Computed values

## monoclinic potassium disilicate [Cc]
r2SCAN+D3 results
calculated E$_{g}$: 5.2 eV

## K2Sn2S5 [C2/c], on the r2SCAN+rVV10 structure
G0W0@r2SCAN results
calculated E$_{g}$: 2.8 eV
experimental value: band gap 2.36 eV (monoclinic)

## orthorhombic barium iodide
revPBE+D3 results
calculated E$_{g}$: 3.4 eV

## Ag2WO4 [Pnn2], on the r2SCAN structure
B3LYP results
calculated E$_{g}$: 3.2 eV
experimental value: optical gap 3.22 eV (at an unstated temperature, on a commercial sample)

## neodymium orthoferrite perovskite
rVV10 results
remark: 4f levels left out
calculated E$_{g}$: 0.5 eV
experimental value: optical gap 2.06 eV (orthorhombic)

## monoclinic lithium trihydrogen selenite [Pc]
HSE06 results
calculated E$_{g}$: 6.0 eV
experimental value: optical gap 4.9 eV (single crystal, 293 K, optical absorption edge)

## cubic cobalt diselenide
LDA results
calculated E$_{g}$: 0.0 eV
experimental value: band gap 0 eV (pyrite, a metal, no gap)

## Ba3InS4Cl [I4/mcm], on the r2SCAN+rVV10 structure
HSE06 results
calculated E$_{g}$: 3.9 eV

## tetragonal CsAuI$_{3}$ perovskite
r2SCAN-L results
calculated E$_{g}$: 0.6 eV
experimental value: optical gap 1.31 eV (distorted perovskite, optical reflectivity)

## α-tin monoselenide [Pnma], on the r2SCAN+rVV10 structure
DD-RSH-CAM with spin-orbit coupling results
calculated E$_{g}$: 0.9 eV
experimental value: band gap 0.9 eV (approximate)

## α-Bi2O3 [P21/c]
HSE06, corrected for spin-orbit coupling results
calculated E$_{g}$: 3.3 eV
experimental value: band gap 2.85 eV (α, monoclinic)

## cotunnite-type barium bromide, on the r2SCAN+rVV10 structure
QSGW with the vertex results
calculated E$_{g}$: 7.2 eV